DFT results

PBEsol+U run on cubic DyPtPb (space group F-43m), on the lattice of DyAuPb finished: net magnetic moment μ = 1.71 μ_B/atom
r²SCAN run on rhombohedral Ga4AlN2As3 (space group R3m) finished: mean atomic volume = 17.7 A^3/atom
r2SCAN+rVV10 run on orthorhombic ordered GeSe0.5Te0.5 (space group Pmn21) finished: hole effective mass (harmonic mean over directions) = 0.203 m0
rev-vdW-DF2 run on trigonal VMo2TaSe8 (space group P3m1), +1.5% uniaxial strain along [11-20], other dimensions held finished: near-Fermi-level density of states (DOS, window half-width ≈ 0.4 eV) = 0.324 states/eV per atom, spin polarization around the Fermi energy = -11.03 %, largest local magnetic moment (spin contribution) = 0.878 Bohr magnetons, strain energy = 2.177 meV atom⁻¹, uniaxial stress σ (positive in tension) = 2.271 GPa
rVV10 run on triclinic C16H4Cl4N4 (space group P-1), at 6 GPa finished: mean atomic volume = 10.2 A^3/atom; vs measured: C16H4Cl4N4 (P-1) at ambient pressure: volume = 12.89 Å³/atom (296 K, diffraction)
TM run on rhombohedral ordered Mg0.25Hg0.75S (space group R3m), +1% uniaxial strain along [1-100] finished: strain energy = 0.261 meV atom⁻¹, uniaxial stress σ (positive in tension) = 0.343 GPa
HSE run on monoclinic Ba3Sr3Pb2SbGe3 (space group C2) finished: near-Fermi-level density of states (DOS, window half-width ≈ 0.4 eV) = 0.426 states/eV per atom
GGA-PBEsol run on tetragonal Ba2CoPtN (space group P4/mmm), at 4 GPa finished: near-Fermi-level density of states (DOS, window half-width ≈ 0.4 eV) = 0.429 states/eV per atom, largest local magnetic moment (spin contribution) = 0.720 Bohr magnetons
GGA-PBEsol run on trigonal PdV7Ge4 (space group P-3m1) finished: formation energy per atom = -0.29 eV/atom
HSE06+D3(BJ) run on orthorhombic TaS2 (space group Fmm2) finished: calculated electronic band gap = 0.00 eV
r²SCAN run on monoclinic Ba3IrO6 (space group C2/m), +2.4% biaxial strain in the (010) plane (remark: doubtful: two programs disagree under PBEsol) finished: largest local magnetic moment (spin contribution) = 1.651 Bohr magnetons, strain energy = 8.084 meV atom⁻¹
DFT-LDA run on AlB4Sb3P2 (space group Fmm2) finished: near-Fermi-level density of states (DOS, window half-width ≈ 0.2 eV) = 0.283 states/eV per atom
r²SCAN run on Li3AgH4Se4 (space group P2) finished: mean atomic volume = 18.7 A^3/atom
rev-vdW-DF2 run on monoclinic ordered SnTaSe3.5Te0.5 (space group Pm) finished: mean atomic volume = 24.9 A^3/atom
HSE run on Cr2AgSe4 (space group Fd-3m), spins up-up-down-down finished: largest local magnetic moment (spin contribution) = 3.044 Bohr magnetons
r²SCAN run on orthorhombic CuCo2Sn2 (space group Pmma), -0.8% biaxial strain in the (100) plane finished: near-Fermi-level density of states (DOS, window half-width ≈ 0.2 eV) = 0.432 states/eV per atom, spin polarization around the Fermi energy = -4.57 %, largest local magnetic moment (spin contribution) = 0.849 Bohr magnetons